Calculated properties

Crystal & Symmetry & System & Theory & Remark & Result & lab value \\
\hline
PdCs$_{2}$H$_{2}$ & I4/mmm & - & PBEsol & - & formation enthalpy -0.26 eV atom⁻¹ & - \\
In$_{2}$ZnTe$_{4}$ & P$\bar{4}$2m & - & r²SCAN & - & calculated density 5.565 g/cc; mean nearest-neighbour (NN) spacing 2.715 Å; cell length a 6.236 Å; c lattice constant 6.180 Å; ⟨d⟩ from the In site to its 4 NNs 2.817 Å & In2ZnTe4 (thiogallate, I-4): density 5.82 g/cm³ \\
HfRuAl2 & F-43m & - & PBEsol & - & B$_{0}$ 163 GPa & - \\
ordered Cd$_{0.4}$Zn$_{0.6}$Se & I$\bar{4}$m2 & - & r²SCAN & without LO-TO splitting & maximum zone-center phonon frequency (no LO-TO splitting) 229 cm^-1 & - \\
InS & Fmm2 & - & PBEsol+D3(BJ) & - & frequency of the lowest Γ-point optical mode (negative values denote imaginary frequencies) 37.76 cm^-1 & - \\
AlErO$_{3}$ & R$\bar{3}$c & - & r2SCANh & - & highest spin magnetic moment among all atomic sites 2.963 μB & - \\
9R-RuBaO$_{3}$ & - & -3.6% [11$\bar{2}$0] uniaxial strain & PET-OMat-S (machine-learned potential) & without LO-TO splitting & maximum zone-center phonon frequency (no LO-TO splitting) 609 cm^-1 & unstrained RuBaO3 (9-layer polytype, R-3m): highest zone-centre phonon 625 cm⁻¹ (single crystal, 300 K, Raman scattering) \\
SrAg2PtGe & I4mm & - & HSE06 & - & formation enthalpy -0.39 eV atom⁻¹ & - \\
Ir$_{3}$Cu$_{3}$V$_{2}$ & P$\bar{6}$m2 & - & PBEsol & - & formation enthalpy -0.21 eV atom⁻¹ & - \\
Mg3ZnO4 & C2/m & - & HSE06+BSE & - & n(589 nm) with excitonic effects 1.908 & - \\
ZnNi$_{2}$V & P4/mmm & - & HSE06 & - & density of states within about 0.2 eV of the Fermi energy 0.372 states/eV per atom; mean carrier speed at the Fermi energy 5.396 10⁵ m/s & - \\
InNaI$_{4}$ & I$\bar{4}$ & - & SCAN+rVV10 & - & CBM effective mass 0.64 m₀ & - \\